TiNbCN in P21/m by r2SCAN -> average volume per atom 10 Å³ per atom
AlCuPt₂ in Cmmm by LDA -> average volume per atom 13 Å³ per atom
GeAlGaO₄ in Cc by r2SCAN+rVV10 -> average volume per atom 14 Å³ per atom
AlPtSi in F4̄3m by HSE06 -> average volume per atom 16 Å³ per atom
SnInPt₂ in P4/mmm by BEEF-vdW -> average volume per atom 19 Å³ per atom
Bi₂Si₂O₇ in C2/m, at 12 GPa by SevenNet-l3i5 (machine-learned potential) -> average volume per atom 12 Å³ per atom
MgY3N in Pm-3m by PBEsol -> average volume per atom 22 Å³ per atom
Al₂GaYN₄ in Pmm2 by HSE06 -> average volume per atom 12 Å³ per atom
Pd3PtPb4 in Pm by PBEsol -> average volume per atom 21 Å³ per atom
ordered Hg₀.₇₅Mg₀.₂₅S₀.₂₅Se₀.₇₅ in Pm by PET-OMat-S (machine-learned potential) -> average volume per atom 29 Å³ per atom
TaInO₄ in Cmmm by SCAN+rVV10 -> average volume per atom 12 Å³ per atom [lab value: TaInO4 (P2/c): volume = 11.98 Å³/atom (diffraction)]
MgHfPtZn in F-43m, +1.5% biaxial strain in the (001) plane by r2SCAN -> average volume per atom 17 Å³ per atom
Ni₂SmP₂ in Fmmm by SevenNet-l3i5 (machine-learned potential) -> average volume per atom 15 Å³ per atom
In₃CuLu in I4mm by r2SCAN+SOC -> average volume per atom 22 Å³ per atom
Zn₄OS₃ in P4̄3m by OFR2 -> average volume per atom 17 Å³ per atom
ZnBa₃O in Pm3̄m by r2SCAN -> average volume per atom 33 Å³ per atom